[optB88-vdW] PtTa in P4/nmm, #129, -3% isotropic strain within the (100) plane: DOS within ~0.2 eV of EF = 0.516 states/eV per atom, Fermi-surface average of vF = 5.208 10⁵ m/s, energy difference ΔE with respect to the unstrained lattice = 20.99 meV/atom, direction-averaged in-plane stress σip (positive for tension) = -6.588 GPa
[GGA-PBEsol] half-Heusler IrNbGe: electron effective mass m* = 0.22 m0
[SOGGA11] BiCa2Br in R-3m, #166: calculated min. direct gap = 1.715 eV
[GGA-PBEsol] MgCd2SeTe2 in P3m1, #156: Debye temperature from elastic wave velocities = 173.3 K
[GGA-PBEsol] Zn4TiZr in Pmmm, #47: frequency of the lowest Γ-point optical mode (negative values denote imaginary frequencies) = 94.07 cm⁻¹
[SevenNet-l3i5 (machine-learned potential)] VPd2Pt in P4/mmm, -2.4% biaxial strain in the (100) plane, other dimensions held (remark: without LO-TO splitting): highest Γ-point phonon frequency = 243 cm⁻¹
[r²SCAN] ZnCu2Au in I-4m2, #119: room-temperature resistivity = 4.2 micro-ohm cm
[GGA-PBEsol] β-silicon nitride in P63/m, #176, strained +2.25% in shear between [0001] and [1-100] (remark: without LO-TO splitting): highest Γ-point phonon frequency = 1040 cm⁻¹ [expt.: unstrained Si3N4 (P63/m): highest zone-centre phonon = 1047 cm⁻¹ (Raman)]
[WC] MgLa3N in P4/mmm, #123, at the lattice parameters of La3ZnN: DOS within ~0.2 eV of EF = 0.747 states/eV per atom
[PET-MAD-S 1.6 (machine-learned potential)] In6As2Se3S in C2, #5: compression modulus = 57 GPa
[LDA] HfTi3Si2C6 in P3m1: cell volume per atom = 12.2 Å3/atom
[GGA-PBEsol] SnSi4O9 in C2: ω_max(Γ) of the simulation cell = 1067 cm⁻¹
[RPA@r²SCAN] AgCuPtSb in F-43m, #216: formation enthalpy = -0.05 eV per atom
[r²SCAN] ZrSc2N3 in Immm, #71: maximum first-shell N–neighbour separation r_max = 2.273 Å
[SevenNet-l3i5 (machine-learned potential)] Mn3Nb2Ti in P4/mmm, #123, -1% [100] uniaxial strain: frequency of the lowest Γ-point optical mode (negative values denote imaginary frequencies) = 80.36 cm⁻¹
[LDA] HfAgPO5 in C2/c, #15 (remark: doubtful: it includes the strain energy of another functional's geometry): formation enthalpy = -2.66 eV per atom
[GGA-PBEsol] ZrScGe in P4/nmm, #129: formation enthalpy = -0.73 eV per atom
[rigid-ion Morse (force field)] Sr2GeO4 (strontium orthogermanate) in I4/mmm, #139, +2% biaxial (001) strain at constant perpendicular cell length: energy difference ΔE with respect to the unstrained lattice = 8.656 meV/atom, direction-averaged in-plane stress σip (positive for tension) = 4.945 GPa
[r²SCAN] SrCaS2 in R-3m: electron effective mass m* = 0.42 m0
[GGA-PBEsol] GeSiCSn in P3m1, #156, at p = 10 GPa: calculated energy band gap = 0.00 eV
[r²SCAN] ZnCuCd2O4 in P-42m, #111 (remark: doubtful: it relaxed to a cell whose proportions differ from the given one's by over 8%): cell volume per atom = 12.9 Å3/atom
[MACE-MPA-0 (machine-learned potential)] AuYOSe in Cmme, #67: cell volume per atom = 19.2 Å3/atom
[rMGGAC] ZnMg3Se4 in P-43m, #215: electron effective mass m* = 0.24 m0
[r²SCAN] SnGeSi2O8 in Immm, #71: directionally averaged hole effective mass (harmonic mean) = 1.336 m0, polycrystalline shear modulus in the Voigt-Reuss-Hill approximation = 153.8 GPa, Hill-averaged Young's modulus = 387.1 GPa, ν_VRH = 0.259, polycrystalline longitudinal elastic wave velocity vl = 9.164 km/s
[HSE06] Zr4CN3 in Pm, #6: calculated energy band gap = 0.00 eV
[GLLB-SC] Zn4SnSe5 in Imm2, #44, +1% biaxial (001) strain at constant perpendicular cell length: calculated min. direct gap = 2.175 eV
[GGA-PBEsol] B2CSe in I-42d, #122: directionally averaged hole effective mass (harmonic mean) = 0.347 m0, polycrystalline shear modulus in the Voigt-Reuss-Hill approximation = 183.3 GPa, Hill-averaged Young's modulus = 421.1 GPa, elastic stiffness constant C11 = 403.1 GPa, elastic stiffness constant C12 = 73.70 GPa
[r²SCAN] BaYCu2Ge2 in P-3m1: DOS within ~0.2 eV of EF = 0.446 states/eV per atom, free-carrier plasma energy averaged over all directions = 3.126 eV, in-plane Drude plasma frequency = 3.331 eV, Drude plasma energy ħω_p along the c axis = 2.668 eV, orientationally averaged ρλ figure of merit = 24.12 10⁻¹⁶ Ω m², ρ0λ within the basal plane = 22.47 10⁻¹⁶ Ω m²
[HSE06] TaNbAu2 in P4/mmm (remark: doubtful: it includes the strain energy of another functional's geometry): formation enthalpy = -0.06 eV per atom
[GGA-PBEsol] CaRb2I3Cl in Immm, #71: electron effective mass m* = 0.34 m0
[DD-PBE0] SnO2 in Pnma: calculated min. direct gap = 4.136 eV [expt.: SnO2 (rutile, P42/mnm): band gap = 3.62 eV (298 K)]
[mBEEF] GeSSe in Cc, #9: calculated energy band gap = 2.78 eV